DFT results

monoclinic ZnGd$_2$GeO$_6$ (P2$_1$/c) was studied in r²SCAN, where its formation energy per atom equals -2.8 eV/atom.

LiBeH3 (P-1) was studied in r²SCAN, where its formation energy per atom equals -0.3 eV/atom.

Within r²SCAN, hexagonal Rh$_6$TiB$_3$ (P6$_3$mc) is found to have a formation energy per atom of -0.5 eV/atom.

Sm3Pt7Sb4 (C2/m) was studied in r²SCAN, where its formation energy per atom equals -1.0 eV/atom.

LaEuAl2O6 (R32) was studied in PBE, where its formation energy per atom equals -3.1 eV/atom.

triclinic Ni$_{11}$Sr$_4$O$_{25}$ (P$\bar{1}$) was studied in r²SCAN+rVV10, where its formation energy per atom equals -1.5 eV/atom.

Within r²SCAN, tetragonal InPt$_2$Cs (I$\bar{4}$2d) is found to have a formation energy per atom of 0.2 eV/atom.

tetragonal PtLaSi (P4/nmm) was studied in r²SCAN+rVV10, where its formation energy per atom equals -1.0 eV/atom.

Tl7CuF9 (C2/m) was studied in r²SCAN, where its formation energy per atom equals -1.8 eV/atom.

Within PBE, monoclinic WNb$_2$Ta$_3$Si$_2$ (C2) is found to have a formation energy per atom of -0.4 eV/atom.

hexagonal Bi$_5$ScPr$_3$ (P6$_3$/mcm) was studied in r²SCAN, where its formation energy per atom equals -1.0 eV/atom.

Within r²SCAN, hexagonal RuZr$_5$Sb$_3$ (P6$_3$/mcm) is found to have a formation energy per atom of -0.7 eV/atom.

Within optB86b-vdW, orthorhombic ZrSi$_2$S$_6$ (C222) is found to have a formation energy per atom of -0.8 eV/atom.

MnCr5O16 (P21/c) was studied in r²SCAN+U, where its formation energy per atom equals -1.6 eV/atom.

Within r²SCAN, W7In (P4/mmm) (no spin) is found to have a formation energy per atom of 0.3 eV/atom.

Experimentally, VF3 (R-3c) has a formation enthalpy of -1263 kJ/mol (quoted experimental enthalpy). Within r²SCAN+U+rVV10, VF3 (Imma) is found to have a formation energy per atom of -3.2 eV/atom.